PBE predicts that Fe2PtCo (No. 47) has an electronic density of states near the Fermi level (within about 0.2 eV) of 1.067 states/eV per atom, a spin polarization P close to the Fermi level of -69.72 % and a largest on-site spin moment of 2.817 Bohr magnetons.
HSEsol predicts that rock-salt MgS (No. 225) (ε_[001] = -1%, uniaxial) has a calculated direct band gap of 4.883 eV.
PET-OMAD-S+D3(BJ) (machine-learned potential) gives In2SeS (No. 187) (ε_[11-20] = -1.5%, uniaxial) an E(ε) − E(0) of 1.192 meV per atom and an applied uniaxial stress (σ > 0 for tension) of -0.987 GPa.
LDA predicts that CoNiGeSi (No. 4) (under biaxial strain of -0.5% in the (010) plane) has an electronic density of states near the Fermi level (within about 0.2 eV) of 0.477 states/eV per atom.
GFN1-xTB (tight binding) gives Ga4SnO8 (C2/m) (remark: without LO-TO splitting) a highest Γ-point phonon frequency of 647 cm-1.
LDA gives LuIn3 (No. 221) (under biaxial strain of -2.4% in the (001) plane) a calculated band gap of 0.0 eV. In the lab, unstrained LuIn3 (Pm-3m) shows a band gap of 0 eV (a metal, no gap).
PBE gives a 2D slab of GeBiSbTe4 (in-plane strain: +1%, biaxial) an average nearest-neighbor distance of 3.020 Å, a geometric thickness (center to center of the outermost atoms) of 11.14 Å, a minimum distance from Bi to its nearest neighbors of 3.069 Å and a maximum distance from Bi to its first-shell neighbors of 3.280 Å.
GFN1-xTB (tight binding) gives HfTi4N5 (R-3m) an average volume per atom of 9 A^3/atom.
PBE predicts that FeCo3PtNi3 (No. 115) (ε_[001] = -0.8%, uniaxial) has a magnetic moment of 1.2 Bohr magnetons per atom.
LDA predicts that CuBr2 (C2/m) (-0.8% biaxial strain in the (001) plane) has an electronic density of states near the Fermi level (within about 0.2 eV) of 0.664 states/eV per atom and a mean Fermi speed of 3.514 10⁵ m/s.
PBE gives Ta2ReRu (No. 225) a wavenumber of the lowest-lying optical phonon at the Brillouin zone centre (negative if imaginary) of 150.2 cm-1.
revPBE gives a sheet of ReTe2 (on the lattice of WTe2) a work function φ of 3.6 eV.
LDA gives Zn6P3As (R-3m) an electronic density of states near the Fermi level (within about 0.2 eV) of 0.181 states/eV per atom.
r2SCAN gives Cd4Al6O12S (I-43m) (remark: doubtful) a mh* (harmonic average over directions) of 5.774 m_0.
LDA predicts that W2MoO9 (No. 123) has an electronic density of states near the Fermi level (within about 0.4 eV) of 0.117 states/eV per atom.
r2SCAN gives V2Mo2Ge3Si5 (No. 38) a lattice constant a of 9.093 Å, a lattice constant b of 4.553 Å, a c of 7.922 Å, a D_calc of 6.604 g/cm³ and an average nearest-neighbor distance of 2.582 Å.
PBEsol predicts that In2AlPSb2 (No. 119) (at the lattice parameters of In2AlAsSb2) has a single-crystal elastic constant C44 of 32.83 GPa, a Poisson's ratio (Voigt–Reuss–Hill average) of 0.257, a longitudinal acoustic velocity (polycrystalline average) of 4.057 km/s, a transverse acoustic velocity vT in polycrystalline form of 2.321 km/s and a θD from elastic constants of 245.4 K.
PET-MAD-S 1.6 (machine-learned potential) predicts that Al7As2Sb5 (No. 160) has an enthalpy of formation of -0.3 eV per atom.
SCAN gives Fe6PtNi (No. 123) (+1.5% strain along the [110] axis, no transverse cell relaxation) a magnetic moment of 2.3 Bohr magnetons per atom.
HSE06 predicts that a 2D slab of SnZnSSe (uniaxial strain of +1% in the sheet plane, transverse to the shortest primitive vector) (remark: doubtful) has an electron affinity χ of 4.5 eV.
PBEsol gives Sn3GeSi2N8 (No. 44) (strained +1.12% in shear between [001] and [010]) an average nearest-neighbor distance of 1.949 Å, a minimum distance from Sn to its nearest neighbors of 2.015 Å and a maximum distance from Sn to its first-shell neighbors of 2.156 Å.
PBE predicts that Hg2TiO4 (I4/mmm) has a D_calc of 9.284 g/cm³, an average nearest-neighbor distance of 2.014 Å, a lattice constant a of 3.960 Å, a c of 11.70 Å and an average distance from the Ti site to its 4 nearest neighbors of 1.967 Å.
LDA predicts that AgO (P42/mmc) (-0.75% biaxial strain in the (001) plane) has a wavenumber of the lowest-lying optical phonon at the Brillouin zone centre (negative if imaginary) of 118.8 cm-1.
PBEsol gives Pt2Si3 (No. 194) an enthalpy of formation of -0.6 eV per atom.
LDA gives ZrCo6Ge6 (P6/mmm) an electronic density of states near the Fermi level (within about 0.4 eV) of 0.714 states/eV per atom.
SevenNet-0 (machine-learned potential) gives Cd2HgSe3 (No. 44) a compression modulus of 44 GPa.
PBE predicts that SnGeSiO6 (No. 9) has an average volume per atom of 13 A^3/atom.
PBEsol predicts that Ga2AlAs3 (I-4m2) has an enthalpy of formation of -0.3 eV per atom.
r2SCAN predicts that MgZn4O5 (No. 160) (remark: doubtful: it includes the strain energy of another functional's geometry) has an enthalpy of formation of -1.9 eV per atom.
PBEsol predicts that SrS2 (I4/mcm) has a G_Hill of 31.05 GPa, a Hill Young's modulus EH of 78.27 GPa, a single-crystal elastic constant C11 of 87.54 GPa, a single-crystal elastic constant C12 of 54.90 GPa and a single-crystal elastic constant C13 of 28.10 GPa.
PET-OMAD-S (machine-learned potential) gives Ge3Si3N8 (No. 9) (under biaxial strain of +2% in the (100) plane) an average volume per atom of 12 A^3/atom.
r2SCAN+D3(BJ) gives Zr4Se5S3 (Cm) an average volume per atom of 24 A^3/atom.